formula  symmetry  case  functional  V/N [Å3/atom]  expt.
ordered Cs0.5K0.5HI2  I422, no. 97  -  SevenNet-0+D3(BJ) (machine-learned potential)  38.8  -
TiGeSi2O8  Immm, no. 71  biaxially strained by -0.8% in the (001) plane  rigid-ion Morse (force field)  9.0  -
RaTiO3  Pm-3m, no. 221  -  PET-MAD-S 1.6 (machine-learned potential)  13.3  -
Ti2Mo2C3N  Cmmm, no. 65  -  DFT (PBEsol)  9.9  -
RhPCl2  P3m1  -  DFT-LDA  18.8  -
MoSiGe  P3212, no. 153  P = 3 GPa  DFT (PBEsol)  13.8  -
AcLuTe3  Cmcm  -  HSE06 hybrid DFT  34.4  -
B1 barium oxide  -  -  DFT (PBEsol)  20.9  -
BeZnSnPbP4  I-4, no. 82  -  PET-OMat-S (machine-learned potential)  22.2  -
SrLuCuS3  Cmcm, no. 63  -  r2SCAN meta-GGA  21.1  volume = 21.15 Å³/atom (298 K, diffraction)
ZrS3  P21/m  +1.5% uniaxial strain along [010]  PET-OMat-S+D3(BJ) (machine-learned potential)  20.3  -
Mg2CdHg4S7  R3m, no. 160  -  PET-OMat-S+D3(BJ) (machine-learned potential)  24.7  -
Cs3RbS2  P-4m2  at 1.5 GPa  r2SCAN meta-GGA  40.5  -
Si3C  Pmn21  -0.5% biaxial strain in the (100) plane  PET-OMat-S (machine-learned potential)  14.8  -
PtNi3Ge2  P4mm, no. 99  -  DFT (PBEsol)  12.8  -
ordered Cd0.2Hg0.8Se0.4S0.2Te0.4  Cm, no. 8  -  Stillinger-Weber (force field)  29.6  -
ZrS2 (zirconium disulfide)  C2/m, no. 12  -  PET-MAD-S 1.6+D3(BJ) (machine-learned potential)  23.0  -
GeSi2  I-4m2  +1.2% uniaxial strain along [001]  Tersoff (force field)  20.9  -
Mg2Rh6C  Fm-3m, no. 225  -  SCAN+rVV10  13.2  -
NaZn2AlTe4  I-42m, no. 121  -  optPBE-vdW  32.4  -
PdAgO2  Pmmm, no. 47  -  LAK  14.4  -
TlMgYCl6  P312, no. 149  -  B3PW91  31.6  -
TiTa2Mo5  I4/mmm  -  r2SCAN+SOC  16.1  -
ordered Hf0.5Ti0.5Nb4  Cmmm, no. 65  -  HSE06 hybrid DFT  18.2  -